Computed values

hybrid DFT (HSE06) predicts that rhombohedral K3TeO3F3 (R3, #146) (+3% biaxial strain in the (0001) plane, other dimensions held) has a computed electronic band gap of 4.55 eV.
rVV10 predicts that C14H6Br2O2 (P-1) (at 2 GPa) has a computed electronic band gap of 1.08 eV.
hybrid DFT (HSE06) gives θ-Al2O3 (C2/m) a computed electronic band gap of 6.59 eV. In the lab, it shows a band gap of 7.4 eV (θ).
hybrid DFT (HSE06) gives orthorhombic Ga2TaSbO8 (Cmmm, #65) (at 12 GPa) a computed electronic band gap of 3.68 eV.
DFT (r2SCAN) predicts that orthorhombic AgCu4CoSn2 (Pmm2, #25) (-2% biaxial strain in the (010) plane) has a computed electronic band gap of 0.00 eV.
hybrid DFT (HSE06) gives tetragonal MgAl3 (I4/mmm, #139) (on the lattice of VAl3) a computed electronic band gap of 0.00 eV.
PBE0 gives BaC4O4 (I41/amd) a computed electronic band gap of 6.41 eV.
HSE06+D3 gives triclinic C11H8BrN3O (P-1, #2) (at 1 GPa) a computed electronic band gap of 3.13 eV.
r2SCAN50 predicts that monoclinic LiCdAlTe3 (Cm, #8) has a computed electronic band gap of 4.51 eV.
hybrid DFT (HSE06) gives Ga3Al5PAs7 (Pm) (+1.6% uniaxial strain along [001]) a computed electronic band gap of 1.87 eV.
HSE06+D3 predicts that hexagonal strontium chloride (P63/mmc, #194) has a computed electronic band gap of 5.04 eV. When SrCl2 (Fm-3m) is measured, the band gap is 7.5 eV (Cl K and L2).
HISS gives orthorhombic Fe5Al3 (Cmmm, #65) (+1.5% uniaxial strain along [001], other dimensions held) a computed electronic band gap of 0.00 eV.
HSEsol predicts that monoclinic ordered GaI0.5Br0.5 (C2/m, #12) has a computed electronic band gap of 1.08 eV.
hybrid DFT (HSE06) gives tetragonal RhGa2 (P4/mmm, #123) a computed electronic band gap of 0.00 eV.
HSE06+D3(BJ) predicts that C26H8I2F14N2O4 (P-1) has a computed electronic band gap of 2.44 eV.
DFT-PBEsol predicts that Ni7AlGe2 (I4/mmm) (-0.75% biaxial strain in the (001) plane) has a computed electronic band gap of 0.00 eV.
DFT-PBEsol predicts that tetragonal Nb4Sn4BiSb3 (I4mm, #107) has a computed electronic band gap of 0.00 eV.
DFT (LDA) gives TiIrRhGa (I-4m2) a computed electronic band gap of 0.00 eV.
DFT (r2SCAN) gives tetragonal LaAgAuGa2 (P4/nmm, #129) (on the lattice of LaRhAuGa2) a computed electronic band gap of 0.00 eV.
HSE06@PBE predicts that LaLuO3 (P3m1) (+1.6% biaxial strain in the (11-20) plane, other dimensions held) has a computed electronic band gap of 5.85 eV. In experiments on unstrained LaLuO3 (perovskite, Pnma), the optical gap is 5.6 eV.
AM05 predicts that Sc5RhAu4 (P4/mmm) has a computed electronic band gap of 0.00 eV.
HSE12 predicts that wurtzite mercury selenide has a computed electronic band gap of 0.16 eV. When HgSe (F-43m) is measured, the band gap is 0.0 eV (zero-gap material).
DFT (r2SCAN) predicts that trigonal Y2Ni4In3 (P-3m1, #164) has a computed electronic band gap of 0.00 eV.
hybrid DFT (HSE06) gives orthorhombic TaGeW2Si2 (Amm2, #38) (at 15 GPa) a computed electronic band gap of 0.00 eV.
GW (G₀W₀@PBE) predicts that orthorhombic InAl3P3Sb (Pmm2, #25) (-1% uniaxial strain along [001]) has a computed electronic band gap of 1.55 eV.
DFT (r2SCAN) predicts that trigonal HfZr2O6 (P-3m1, #164) has a computed electronic band gap of 3.94 eV.
HSE06+D3 predicts that triclinic IAtCl2 (P-1, #2) (at 1.5 GPa) has a computed electronic band gap of 1.18 eV.
DFT (LDA) predicts that hexagonal KCdCO3Cl (P-6m2, #187) has a computed electronic band gap of 1.39 eV.
hybrid DFT (HSE06) predicts that Ba5Sb2OSe (P4/mmm) has a computed electronic band gap of 1.17 eV.
DD-r2SCANH predicts that monoclinic C16H6S6 (C2/c, #15) (at 1.5 GPa) has a computed electronic band gap of 2.34 eV.
SOGGA predicts that monoclinic MgSn5Se6 (C2/m, #12) (+1.8% shear strain between [100] and [010]) has a computed electronic band gap of 0.00 eV.
DFT-PBEsol gives Ca2PdPt5Al4 (Cmmm) a computed electronic band gap of 0.00 eV.